orthorhombic Al2W3O12 by BEEF-vdW → bulk modulus 59 GPa
calcite-type CoCO3 by vdW-DF3-opt2, Reuss's bound, as under hydrostatic pressure → bulk modulus 126 GPa [experiment: bulk modulus 125 GPa]
scheelite-type CaMoO4 in I41/a by HSE06 hybrid DFT → bulk modulus 78 GPa [experiment: bulk modulus 82 GPa (high-pressure X-ray diffraction)]
beta-AgI in P63mc, hexagonal by HSE06 hybrid DFT → bulk modulus 26 GPa [experiment: bulk modulus 24 GPa (295 K)]
NaVSi2O6 in C2/c, monoclinic by r²SCANh → bulk modulus 129 GPa [experiment: bulk modulus 114.7 GPa (single crystal, single-crystal XRD in diamond-anvil cell to 11 GPa)]
layered LiCoO2 by r²SCAN, Reuss's bound, as under hydrostatic pressure → bulk modulus 162 GPa [experiment: bulk modulus 149 GPa (powder, high-pressure X-ray diffraction)]
Th3P4-type La3S4 by HSE06+D3 → bulk modulus 93 GPa [experiment: bulk modulus 74 GPa]
RhSb3 in Im-3, cubic by rVV10 → bulk modulus 82 GPa [experiment: bulk modulus 95 GPa (skutterudite, powder, 298 K, Birch fit below 10 GPa, B0' fixed at 6, high-pressure XRD)]
EuTiO3 in Pm-3m by vdW-DF3-opt2 → bulk modulus 189 GPa [experiment: bulk modulus 180.9 GPa (cubic perovskite, powder, 300 K, high-pressure x-ray diffraction)]
B1 CaTe by DFT (PBEsol) → bulk modulus 40 GPa [experiment: bulk modulus 42 GPa (NaCl type, mean cation polyhedral modulus, equals crystal's by symmetry)]
cubic Cs2AgBiBr6 by r²SCAN0 → bulk modulus 24 GPa [experiment: bulk modulus 27.3 GPa]
cyanospinel K2Hg(CN)4 by vdW-DF-cx → bulk modulus 16 GPa
α-quartz-type GaAsO4 in P3121, trigonal by DFT (PBEsol) → bulk modulus 34 GPa
Nb2AlC MAX phase by HSE06+D3 → bulk modulus 207 GPa [experiment: bulk modulus 165 GPa (sound velocities)]
chalcopyrite ZnSnP2 by PBE0 → bulk modulus 74 GPa [experiment: bulk modulus 69.4 GPa (chalcopyrite, 298 K)]
Mg2Si in Fm-3m, cubic by PET-OMat, Reuss's bound at 300 K, on a structure that the potential relaxed and DFT didn't → bulk modulus 52 GPa [experiment: bulk modulus 55 GPa]